- V₂Fe [Cmcm], with the lattice vectors of Ti₂Fe: MACE-MPA-0 (machine-learned potential) (remark: without LO-TO splitting) maximum zone-center phonon frequency (no LO-TO splitting) 187 cm-1
- PdCd [Pm3̄m]: optB88-vdW (remark: without LO-TO splitting) maximum zone-center phonon frequency (no LO-TO splitting) 155 cm-1
- BaSr₂Mg₂O₅ [C2/m]: PBEsol (remark: without LO-TO splitting) maximum zone-center phonon frequency (no LO-TO splitting) 481 cm-1
- SrBi2ZrO6 [R3], at 2 GPa: r2SCAN (remark: without LO-TO splitting) maximum zone-center phonon frequency (no LO-TO splitting) 626 cm-1
- MnRu₃Ga₂ [P3̄m1], with the lattice vectors of MnNi₃Ga₂: SevenNet-0 (machine-learned potential) (remark: without LO-TO splitting) maximum zone-center phonon frequency (no LO-TO splitting) 270 cm-1
- BaCaSr₄In₂O₂ [I4/mmm], under +1.12% shear between [001] and [100]: PBEsol (remark: without LO-TO splitting) maximum zone-center phonon frequency (no LO-TO splitting) 302 cm-1
- SrCaMgP₂ [Cmc2₁]: r2SCAN (remark: without LO-TO splitting) maximum zone-center phonon frequency (no LO-TO splitting) 348 cm-1
- Zr₃Pt₄Sb₄ [I4̄2m]: PET-OMAD-S (machine-learned potential) (remark: without LO-TO splitting) maximum zone-center phonon frequency (no LO-TO splitting) 222 cm-1
- NbRhCo4 [F-43m]: MACE-MPA-0 (machine-learned potential) (remark: without LO-TO splitting) maximum zone-center phonon frequency (no LO-TO splitting) 282 cm-1
- Cd₂HfO₄ [C2/m], (001) plane strained biaxially by +0.75%: PBEsol (remark: without LO-TO splitting) maximum zone-center phonon frequency (no LO-TO splitting) 664 cm-1
- HfAg₅ [P4/mmm]: HSE06 (remark: without LO-TO splitting) maximum zone-center phonon frequency (no LO-TO splitting) 155 cm-1
- In₄BSb₅ [R3m]: r2SCAN (remark: without LO-TO splitting) maximum zone-center phonon frequency (no LO-TO splitting) 517 cm-1
- LiAg₃I₄ [I4̄2m], (001) plane strained biaxially by +2%: r2SCAN (remark: without LO-TO splitting) maximum zone-center phonon frequency (no LO-TO splitting) 266 cm-1
- Sc₂AgAl [P4/mmm]: vdW-DF2 (remark: without LO-TO splitting) maximum zone-center phonon frequency (no LO-TO splitting) 263 cm-1
- CaRuAl₂ [P4/mmm]: PET-OMAD-S (machine-learned potential) (remark: without LO-TO splitting) maximum zone-center phonon frequency (no LO-TO splitting) 373 cm-1
- 3R-niobium(IV) selenide [R3m]: r²SCAN+D3(BJ) (remark: without LO-TO splitting) maximum zone-center phonon frequency (no LO-TO splitting) 284 cm-1
- LaLuCo₂Si₂ [Imma], ε = +2.4% along [100], all other strain components zero: PBEsol (remark: without LO-TO splitting) maximum zone-center phonon frequency (no LO-TO splitting) 374 cm-1
- Ca2ZrTiO6 [C2/m]: rigid-ion Morse (force field) (remark: without LO-TO splitting) maximum zone-center phonon frequency (no LO-TO splitting) 904 cm-1
- dipotassium ditelluride (KTe) [P6₃/mmc]: PBEsol (remark: without LO-TO splitting) maximum zone-center phonon frequency (no LO-TO splitting) 171 cm-1
- CaMgRh2N2 [Fmmm]: PBEsol (remark: without LO-TO splitting) maximum zone-center phonon frequency (no LO-TO splitting) 897 cm-1
- Na₂BiOF₅ [I4mm]: SevenNet-0 (machine-learned potential) (remark: without LO-TO splitting) maximum zone-center phonon frequency (no LO-TO splitting) 621 cm-1
- HfNi₂Si₂ [I4/mmm]: HSE06 (remark: without LO-TO splitting) maximum zone-center phonon frequency (no LO-TO splitting) 501 cm-1
- ordered Ba₂Mg₀.₅Cd₀.₅ [P4/mmm]: HSE06 (remark: without LO-TO splitting) maximum zone-center phonon frequency (no LO-TO splitting) 156 cm-1
- ordered Sn₀.₁₂₅Si₀.₃₇₅Ge₀.₅ [P3m1]: GFN1-xTB (tight binding) (remark: without LO-TO splitting) maximum zone-center phonon frequency (no LO-TO splitting) 409 cm-1
- rhodium monophosphide (RhP) [P6₃/mmc]: MACE-MPA-0 (machine-learned potential) (remark: without LO-TO splitting) maximum zone-center phonon frequency (no LO-TO splitting) 294 cm-1
- HgInAt₄ [I4̄]: PBEsol (remark: without LO-TO splitting) maximum zone-center phonon frequency (no LO-TO splitting) 112 cm-1
- Bi4Al3N7 [R3m]: PBEsol (remark: without LO-TO splitting) maximum zone-center phonon frequency (no LO-TO splitting) 552 cm-1
- gamma-Si3N4 [Fd-3m]: PBEsol (remark: without LO-TO splitting) maximum zone-center phonon frequency (no LO-TO splitting) 954 cm-1 [measured: Si3N4 (P63/m): highest zone-centre phonon 1047 cm⁻¹ (Raman)]
- NbW₂Mo₉ [Immm], (010) plane strained biaxially by -1.5%: PBEsol (remark: without LO-TO splitting) maximum zone-center phonon frequency (no LO-TO splitting) 271 cm-1
- zinc-blende mercury(II) selenide [F4̄3m], (110) plane strained biaxially by +1%: Stillinger-Weber (force field) (remark: without LO-TO splitting) maximum zone-center phonon frequency (no LO-TO splitting) 215 cm-1 [measured: unstrained HgSe (F-43m): highest zone-centre phonon 133 cm⁻¹ (90 K, Raman scattering)]
- Ba₃La [Cmmm]: PBEsol (remark: doubtful: it relaxed to a cell whose proportions differ from the given one's by over 8%; without LO-TO splitting) maximum zone-center phonon frequency (no LO-TO splitting) 96 cm-1
- In₆NP₅ [P3m1]: PBEsol (remark: without LO-TO splitting) maximum zone-center phonon frequency (no LO-TO splitting) 492 cm-1